DFT results

V6O [P-31m]
functional: LDA+U
density of states within about 0.2 eV of the Fermi energy: 1.351 states/eV per atom

orthorhombic NiNbSi3 [Cmmm], under uniaxial strain of -0.8% in the [001] direction
functional: HISS
density of states within about 0.2 eV of the Fermi energy: 0.386 states/eV per atom
energy difference ΔE with respect to the unstrained lattice: 0.704 meV per atom
axial stress under uniaxial loading (tensile positive): -1.935 GPa

tetragonal CuPtW [I4mm]
functional: r2SCAN+rVV10
density of states within about 0.2 eV of the Fermi energy: 0.436 states/eV per atom
average electron speed at the Fermi level: 4.959 10⁵ m/s

CeAuOS [Cmme], +1.8% shear strain between [010] and [001]
functional: OFR2
remark: doubtful: the run may have ended in a false, metastable or unconverged electronic or spin state
density of states within about 0.2 eV of the Fermi energy: 1.085 states/eV per atom
spin polarisation near the Fermi level: 86.09 %
largest atomic spin magnetic moment: 0.788 μB

TiNi4Al5 [P4/mmm]
functional: HSE06 hybrid DFT
density of states within about 0.2 eV of the Fermi energy: 0.284 states/eV per atom

cubic PdPt7 [Fm-3m], +2.25% (001) biaxial strain
functional: DFT-LDA
density of states within about 0.2 eV of the Fermi energy: 1.935 states/eV per atom

orthorhombic Cr2VTiN4 [Pmmm], under 2 GPa
functional: LAK
density of states within about 0.2 eV of the Fermi energy: 0.464 states/eV per atom
spin polarisation near the Fermi level: 4.49 %
largest atomic spin magnetic moment: 2.707 μB

LaY2Co2B2N3 [I4/mmm]
functional: r2SCAN meta-GGA
density of states within about 0.2 eV of the Fermi energy: 0.225 states/eV per atom

tetragonal BiCuAg [I4/mmm], uniaxial [100] strain of +2.4%, laterally clamped
functional: SCAN+rVV10
density of states within about 0.2 eV of the Fermi energy: 0.430 states/eV per atom
energy difference ΔE with respect to the unstrained lattice: 3.414 meV per atom
axial stress under uniaxial loading (tensile positive): 2.629 GPa

Ir2NiCu2Al5 [Cm]
functional: HSE12s
density of states within about 0.2 eV of the Fermi energy: 0.325 states/eV per atom

orthorhombic SnCr2Nb6 [Imm2], -3% (001) biaxial strain
functional: DFT (PBEsol)
density of states within about 0.2 eV of the Fermi energy: 1.004 states/eV per atom
energy difference ΔE with respect to the unstrained lattice: 24.73 meV per atom
mean in-plane normal stress in the tension-positive convention: -7.993 GPa

monoclinic Mo2V7 [C2/m], +2.25% (100) biaxial strain
functional: r2SCAN meta-GGA
density of states within about 0.2 eV of the Fermi energy: 1.305 states/eV per atom
energy difference ΔE with respect to the unstrained lattice: 13.20 meV per atom
mean in-plane normal stress in the tension-positive convention: 6.490 GPa

orthorhombic PdZnLa4N4 [Cmmm]
functional: r2SCAN meta-GGA
density of states within about 0.2 eV of the Fermi energy: 0.389 states/eV per atom

tetragonal AgZrGe2 [P4/nmm], in the unit cell of ZrCuGe2
functional: DFT (PBEsol)
remark: doubtful
density of states within about 0.2 eV of the Fermi energy: 0.388 states/eV per atom

rhombohedral In4Rh2IrBa [R-3m], +1.5% (11-20) biaxial strain
functional: HSE06 hybrid DFT
density of states within about 0.2 eV of the Fermi energy: 0.418 states/eV per atom
energy difference ΔE with respect to the unstrained lattice: 3.989 meV per atom
mean in-plane normal stress in the tension-positive convention: 1.809 GPa

orthorhombic Ta2CaKO6 [Cmmm]
functional: HSEsol
density of states within about 0.2 eV of the Fermi energy: 0.134 states/eV per atom

TaVN [P4/nmm]
functional: OFR2
density of states within about 0.2 eV of the Fermi energy: 0.461 states/eV per atom

tetragonal ScCaSb2 [I4/mmm]
functional: rMS-RPBEl
density of states within about 0.2 eV of the Fermi energy: 0.721 states/eV per atom

tetragonal CuAg2Co [P4/mmm]
functional: DFT (PBEsol)
density of states within about 0.2 eV of the Fermi energy: 0.864 states/eV per atom
Voigt–Reuss–Hill shear modulus: 49.33 GPa
polycrystalline Young's modulus (Hill): 133.1 GPa
elastic tensor component C11: 234.0 GPa
elastic tensor component C12: 91.53 GPa
elastic tensor component C13: 125.7 GPa

Ni [Fm-3m], +1.5% uniaxial strain along [111]
functional: OFR2
density of states within about 0.2 eV of the Fermi energy: 1.485 states/eV per atom
average electron speed at the Fermi level: 3.020 10⁵ m/s
spin polarisation near the Fermi level: -78.27 %
largest atomic spin magnetic moment: 0.680 μB
energy difference ΔE with respect to the unstrained lattice: 2.656 meV per atom
axial stress under uniaxial loading (tensile positive): 5.233 GPa
experimental value: unstrained Ni (fcc, Fm-3m): ordered moment = 0.6 μB (for Ni, 0 K, neutron diffraction)

tetragonal NbTiN [P4/nmm]
functional: vdW-DF-cx
density of states within about 0.2 eV of the Fermi energy: 0.522 states/eV per atom

hexagonal PbGaPt2Mg4 [P-6m2], in the unit cell of Mg4Pt2GaGe
functional: DFT (PBEsol)
density of states within about 0.2 eV of the Fermi energy: 0.163 states/eV per atom

Nb3Co3Ge2Si [P-62m]
functional: DFT (PBEsol)
density of states within about 0.2 eV of the Fermi energy: 0.804 states/eV per atom
spin polarisation near the Fermi level: 1.10 %
largest atomic spin magnetic moment: 0.462 μB

Sn3SeS3Te2 [P3m1]
functional: rev-vdW-DF2
density of states within about 0.2 eV of the Fermi energy: 0.353 states/eV per atom

tetragonal Mn3N2 [I4/mmm]
functional: rMS-RPBEl
remark: not the ground state
density of states within about 0.2 eV of the Fermi energy: 0.732 states/eV per atom
spin polarisation near the Fermi level: -17.28 %
largest atomic spin magnetic moment: 2.910 μB
experimental value: ordered moment = 3.4 μB (for Mn, 11 K, neutron powder diffraction)

cubic ReMnSn2O6 [Fm-3m], in the unit cell of Pb2MnReO6
functional: r2SCAN-L
density of states within about 0.2 eV of the Fermi energy: 0.729 states/eV per atom
spin polarisation near the Fermi level: 50.20 %
largest atomic spin magnetic moment: 3.622 μB

YIr2In [P63/mmc], on the lattice of YNi2In
functional: r2SCAN meta-GGA
density of states within about 0.2 eV of the Fermi energy: 1.047 states/eV per atom

tetragonal IrLaGe3 [I4mm]
functional: DFT-LDA
density of states within about 0.2 eV of the Fermi energy: 0.314 states/eV per atom

monoclinic Cd3Au2Ca2 [C2/m], in the unit cell of Ca2Au2Ag3
functional: DFT (PBEsol)
density of states within about 0.2 eV of the Fermi energy: 0.430 states/eV per atom

orthorhombic MoTaCr2C4 [Pmm2], under uniaxial strain of -1.5% in the [010] direction
functional: MS2
density of states within about 0.2 eV of the Fermi energy: 0.480 states/eV per atom

cubic BiIrTi6 [Pm-3], under 6 GPa
functional: DFT (PBEsol)
remark: doubtful: the average over energy may be far from the value at the Fermi level itself, and can even change the other way
density of states within about 0.2 eV of the Fermi energy: 1.100 states/eV per atom

orthorhombic Pd2Ni6Ru [Immm]
functional: DFT (PBEsol)
remark: doubtful
density of states within about 0.2 eV of the Fermi energy: 1.448 states/eV per atom
largest atomic spin magnetic moment: 1.035 μB